Benchmark for ThGa2 (I41/amd)

Band gap: calculated: HSEsol 0.00 eV; revTPSS 0.00 eV; AM05 0.00 eV; DFT-PBE 0.00 eV; r²SCAN+rVV10 0.00 eV; DFT-r2SCAN 0.00 eV; DFT-PBEsol 0.00 eV | expt.: 0 eV (Cc type, tetragonal, a metal, no gap)
Lattice constant a: calculated: DFT-r2SCAN 4.268 Å | expt.: 4.237 Å (diffraction); 4.247 Å (diffraction)
Superconducting temperature: calculated: isotropic Eliashberg theory in PBEsol 0 K; anisotropic Eliashberg theory in PBEsol 0 K | expt.: 2.56 K (Cc type, tetragonal)